First-principles data

CoRh2CuAl8 (Cmmm) | PBE | volume 16.4 Å³ per atom
In3GaTe2Se2 (C2) | PBEsol | volume 27.6 Å³ per atom
ordered LiTa0.5Nb0.5O3 (R3) | PBE | volume 10.8 Å³ per atom
α-cesium chloride (Pm-3m) | PBEsol | volume 33.7 Å³ per atom [observed: volume = 34.84 Å³/atom (diffraction)]